Formula & Space group & System & Theory & Computed minimum direct band gap [eV] & experimental value \\
\hline
ordered Ga$_{0.75}$Al$_{0.25}$N & I$\bar{4}$2m, tetragonal & biaxial ε$_∥$ = -1.2%, (001) plane & HSE06 & 3.676 & Ga0.75Al0.25N (alloy, P63mc): band gap = 3.95 eV (film, 106 nm, 300 K, spectroscopic ellipsometry) \\